DFT results

CuMoTi2 in P4/mmm, lattice fixed to that of Ti2MoAl by DFT (r2SCAN) → calculated band gap 0.00 eV
CoFeTiSi in F-43m, (001)-plane biaxial strain: +0.75% by LAK → magnetic moment 0.25 μB per atom; vs measured: unstrained CoFeTiSi (F-43m): saturation moment per atom 0.3108 μB (magnetometry)
GaInAs2 in P3m1 by mBEEF → volume 25.9 Å³ per atom
VInSe2 in P-6m2, +2.25% shear deformation between [0001] and [1-100] by WC → density of states within about 0.2 eV of the Fermi level 0.559 states/eV per atom, mean Fermi velocity 3.484 10⁵ m/s
Mo2W2Se7S in P1 by PET-OMat-S+D3(BJ) (machine-learned potential) → formation energy -0.66 eV per atom
ZnSc2GeO6 in R3 by DFT (LDA) → hole mass (harmonic mean over directions) 1.500 m_e
TaCaGe in P4/nmm by DFT (PBEsol) → resistivity times mean free path, ρλ (along c) 79.81 10⁻¹⁶ Ω m²
Al5PtCu4 in P4/mmm by DFT (PBEsol) → formation energy -0.34 eV per atom
Zn4CdSe4Te in R3m, (11-20)-plane biaxial strain: -1.6% by DFT (PBEsol) → energy relative to the unstrained cell 4.009 meV/atom, mean in-plane stress, positive in tension -1.677 GPa
Ag2SnS2Te in Cmc21 by DFT (r2SCAN) → hole mass (harmonic mean over directions) 0.229 m_e, highest zone-centre vibration of the computed cell 349.9 cm⁻¹
NiZrSi in P-62m by MACE-MPA-0 (machine-learned potential) → formation energy -0.84 eV per atom
AlIn3Te6 in R3 by DFT (LDA) → lowest optical phonon at the zone centre (negative if imaginary) 36.00 cm⁻¹